Computed values

Compound & Symmetry & Case & Theory & Result & experiment \\
\hline
CsTlCaBrI$_3$ & Imm2 & - & HSE06 & lowest optical phonon at the zone centre (negative if imaginary) -31.44 cm⁻¹ & - \\
AlBAs$_2$ & P$\bar{4}$m2 & ε$_{biax}$ = +1% in the (001) plane & PBEsol & lowest optical phonon at the zone centre (negative if imaginary) 117.4 cm⁻¹; mean lattice thermal conductivity at 300 K 71.86 W/(m K); lattice thermal conductivity across the c axis at 300 K 76.72 W/(m K); lattice thermal conductivity along the c axis at 300 K 62.15 W/(m K); mean lattice thermal conductivity at 300 K with a single isotope of each element 72.93 W/(m K) & - \\
ZrAu$_2$Ga & I4/mmm & - & PET-OMAD-S (machine-learned potential) & lowest optical phonon at the zone centre (negative if imaginary) 87.51 cm⁻¹ & - \\
1T-HfS2 & P-3m1 & at 6 GPa & HSE06+D3(BJ) & calculated band gap 1.19 eV & HfS2 (P-3m1) at ambient pressure: band gap 1.9 eV \\
gallium orthoniobate (GaNbO$_4$) & F$\bar{4}$3m & - & r2SCAN & volume 25.1 Å³ per atom & GaNbO4 (C2): volume 12.59 Å³/atom (diffraction) \\
MnCoPtNi & Pmmm & - & PBEsol & density of states within about 0.2 eV of the Fermi level 1.137 states/eV per atom; mean Fermi velocity 2.651 10⁵ m/s; spin polarisation near the Fermi level 33.46 %; shear modulus (Hill average) 124.4 GPa; Young's modulus (Hill average) 315.9 GPa; largest spin moment on one atom 2.867 μB & - \\
RbZnBi & P$\bar{6}$m2 & - & PBEsol & bulk modulus 23 GPa & - \\
Cs2BaMnBr6 & P-3m1 & - & PBEsol & net moment 0.50 μB per atom & - \\